Simulation summary

| Formula | Symmetry | System | Functional | Remark | Result | experimental value |
|---|---|---|---|---|---|---|
| GaPtZrLi | No. 216 | - | RPA@r²SCAN | - | E_f -0.88 eV/atom | - |
| GaSnPd₅ | No. 123 | - | PET-OMAD-S (machine-learned potential) | - | compression modulus 157 GPa | - |
| Lu5BiS4 | Immm | - | DFT-PBEsol | - | compression modulus 94 GPa | - |
| MnFe6Pd | Pmm2 | - | PET-OMat-S (machine-learned potential) | - | shear modulus (VRH average) 65.70 GPa; Hill Young's modulus E_H 159.5 GPa; Poisson's ratio (Hill) 0.214; longitudinal sound velocity v_l (polycrystalline) 4.629 km s⁻¹; transverse acoustic velocity v_T in polycrystalline form 2.793 km s⁻¹; Debye temperature derived from elastic moduli 399.0 K | - |
| NiCoFe₁₄ | No. 139 | biaxially strained by +2% in the (001) plane | MEAM (force field) | - | total energy per atom referenced to zero strain 6.051 meV atom⁻¹; mean biaxial stress (tension positive) 4.125 GPa | - |
| TiSCl | No. 12 | - | rev-vdW-DF2 | - | average volume per atom 20.0 Å^3/atom | - |
| Ag₅PO₄F₂ | No. 38 | uniaxial strain ∥ [100]: -1.5% | DFT-HSE06 | - | largest F–ligand distance in the first coordination shell 2.615 Å; strain averaged over the two transverse directions 0.765 % | - |
| TlHgCsCl₆ | No. 149 | - | PET-OMAD-S (machine-learned potential) | - | average volume per atom 34.3 Å^3/atom | - |
| nickel monogermanide | No. 12 | biaxially strained by +1.5% in the (001) plane | DFT-HSE06 | - | average volume per atom 13.4 Å^3/atom | unstrained NiGe (Pnma): volume 13.40 Å³/atom (diffraction) |
| TaNbVWTe8 | Cm | +1.5% biaxial strain in the (100) plane | DFT-HSE06 | doubtful | magnetic moment per atom 0.11 μ_B/atom | - |
| Ba2SnTiO6 | Fm-3m | -4.5% uniaxial strain along [110] | GW (G0W0@PBE) | - | calculated minimum vertical band gap 4.790 eV | - |
| ScZrB₄ | No. 191 | - | DFT-HSE06 | - | average volume per atom 10.1 Å^3/atom | - |
| Pd₅Re | No. 65 | biaxially strained by +1.2% in the (001) plane | r²SCAN+SOC | - | average volume per atom 14.9 Å^3/atom | - |
| chromium titanium aluminium carbide | No. 194 | uniaxial strain ∥ [0001]: -1% | DFT-r2SCAN | - | magnetic moment per atom 0.48 μ_B/atom | - |
| PdHfSb | No. 189 | - | DFT-PBEsol | - | average volume per atom 19.0 Å^3/atom | - |
| Ga₂NbHf₂ | No. 127 | same cell size and shape as Ta₂NbGa₂ | PET-OMat-S (machine-learned potential) | - | compression modulus 196 GPa | - |
| GeH₃BCl₅NSi | No. 11 | at p = 1 GPa | DFT (LDA) | - | hole eff. mass (directional harmonic avg.) 1.900 mₑ | - |
| TiCo2Sn | P4/mmm | -0.5% biaxial strain in the (001) plane | PBEsol+DMFT | - | largest lasting magnetic moment of any d shell in the paramagnetic regime 0.449 μB; maximum equal-time d-shell moment 1.601 μB; effective mass enhancement 1.733 | - |
| In₅PdY₃ | No. 189 | - | DFT-PBEsol | - | average volume per atom 23.3 Å^3/atom | - |
| PbSnZnSe3 | I4mm | at 3 GPa | DFT-r2SCAN | - | calculated energy gap 0.00 eV | - |
| Pd2AgCu3 | P4/mmm | - | DFT-PBEsol | - | lowest ω_opt(Γ) (< 0 if imaginary) 106.3 cm-1 | - |
| BiSn₂Ag₆Au₃ | No. 156 | - | DFT-r2SCAN | - | average volume per atom 19.9 Å^3/atom | - |
| TiW₃S₇Te | No. 156 | - | r²SCAN+D3(BJ) | - | DOS within ~0.4 eV of E_F 0.163 states/eV per atom | - |
| ordered TaWS₃.₅Te₀.₅ | No. 156 | - | HSE06+D3(BJ) | - | calculated energy gap 0.00 eV | - |